Calculated properties

## orthorhombic ZrTiSi₄ in F222, #22
DFT-r2SCAN results
volume: 15.4 Å³ per atom

## CsCl-type AuZn, uniaxially strained by +0.5% along [111]
MACE-MPA-0 (machine-learned potential) results
volume: 16.2 Å³ per atom
expt.: unstrained AuZn (Pm-3m): volume 15.48 Å³/atom (diffraction)

## L21 HfPd₂In
PET-OMAD-S (machine-learned potential) results
volume: 17.2 Å³ per atom

## cubic Ba in Im3̄m, #229, pressurized to 1.5 GPa
revPBE results
volume: 58.0 Å³ per atom
expt.: Ba (Im-3m) at ambient pressure: volume 63.44 Å³/atom (300 K, diffraction)

## PtCu2Al in P-3m1
DFT-PBEsol results
volume: 13.3 Å³ per atom

## AgPt in P4/mmm
DFT-PBE results
volume: 16.6 Å³ per atom

## CaGeO3 in R-3c
SevenNet-l3i5 (machine-learned potential) results
volume: 15.0 Å³ per atom
expt.: CaGeO3 (Pnma): volume 10.32 Å³/atom (diffraction)

## tetragonal B₂AsSb in P4̄m2, #115
PET-OMat-S (machine-learned potential) results
volume: 16.2 Å³ per atom

## rock-salt LiCl in Fm-3m, at 7.5 GPa
DFT-PBE results
volume: 14.5 Å³ per atom
expt.: LiCl (Fm-3m) at ambient pressure: volume 17.00 Å³/atom (diffraction)

## rhombohedral BeZnSeTe in R3m, #160
DFT-PBEsol results
volume: 22.2 Å³ per atom

## orthorhombic HfTiN in Pmn2₁, #31
BLYP results
volume: 14.5 Å³ per atom

## ScNi2Ga in Fm-3m
DFT (LDA) results
volume: 12.8 Å³ per atom
expt.: volume 13.67 Å³/atom (diffraction)

## tetragonal GaAl₃N₂As₂ in P4̄m2, #115
WC results
volume: 16.1 Å³ per atom

## sudburyite (PdSb) in P63/mmc, +1% biaxial strain in the (0001) plane
DFT-PBEsol results
volume: 20.4 Å³ per atom
expt.: unstrained PdSb (P63/mmc): volume 20.10 Å³/atom (diffraction)

## shandite Ni₃Sn₂S₂, pressurized to 2.5 GPa
MACE-MPA-0 (machine-learned potential) results
volume: 16.0 Å³ per atom
expt.: Ni3Sn2S2 (R-3m) at ambient pressure: volume 16.25 Å³/atom (diffraction)

## γ-VH₂
DFT-r2SCAN results
volume: 6.1 Å³ per atom
expt.: volume 6.49 Å³/atom (diffraction)

## SrIr2 in Fd-3m
MS2 results
volume: 18.7 Å³ per atom

## α-Zr₂N₂S, +1% (0001) biaxial strain
PET-MAD-S 1.6 (machine-learned potential) results
volume: 14.8 Å³ per atom
expt.: unstrained Zr2N2S (P-3m1): volume 14.43 Å³/atom (diffraction)

## tetragonal GaBAs₂ in P4̄m2, #115, +1.2% (001) biaxial strain
MACE-MPA-0 (machine-learned potential) results
volume: 18.8 Å³ per atom

## AlBN2 in P-4m2
DFT-r2SCAN results
volume: 8.1 Å³ per atom

## trigonal InGaP₂ in P3m1, #156, uniaxially strained by +2.4% along [0001]
PW91 results
volume: 24.0 Å³ per atom

## tetragonal InAlP₂ in P4̄m2, #115
DFT-PBEsol results
volume: 22.8 Å³ per atom

## Au
DFT (LDA) results
volume: 16.5 Å³ per atom
expt.: volume 16.88 Å³/atom (293 K, diffraction)

## tetragonal TaTiC₂ in P4/mmm, #123
DFT-PBE results
volume: 10.8 Å³ per atom